First-principles data

- hexagonal Br3La (space group P63/m, #176): r²SCAN+rVV10 cell volume per atom 31 Å3/atom [measured: volume = 30.98 Å³/atom (diffraction)]
- Cu2LaO2Se2Y (space group Pmma, #51): HSE06 cell volume per atom 17 Å3/atom
- WIr3Al3Si2 (space group Cmmm): r2SCAN cell volume per atom 14 Å3/atom
- Bi29In31O (space group Cm, #8): r²SCAN+rVV10 cell volume per atom 30 Å3/atom
- NaMg3Pt2Ga2 (space group P3m1): r2SCAN cell volume per atom 18 Å3/atom
- NdAuS2 (space group R-3m): r²SCAN+rVV10 cell volume per atom 29 Å3/atom
- CNScTi (space group R3m, #160): r2SCAN cell volume per atom 11 Å3/atom
- Mn2N16ThU7 (space group P4mm, #99): r2SCAN cell volume per atom 12 Å3/atom
- AsNiSc (space group Pnma, #62): r²SCANh cell volume per atom 15 Å3/atom
- Lu7ScHf6N14 (space group R-3): PBEsol cell volume per atom 12 Å3/atom
- Br2Ni2Y5 (space group I4/mcm, #140): r2SCAN cell volume per atom 27 Å3/atom
- GeNa2O4Zn (space group Pna21, #33): r2SCAN cell volume per atom 13 Å3/atom [measured: GeNa2O4Zn (Pc): volume = 13.26 Å³/atom (diffraction)]
- BeS2Zn (space group Pna21, #33): r²SCAN+rVV10 cell volume per atom 17 Å3/atom
- CdO8PbV2 (space group C2/m, #12): r²SCAN+U cell volume per atom 14 Å3/atom
- HfZrN (space group P3m1): r2SCAN cell volume per atom 16 Å3/atom
- FeGaSi (space group Pmmm): r²SCAN+rVV10 cell volume per atom 14 Å3/atom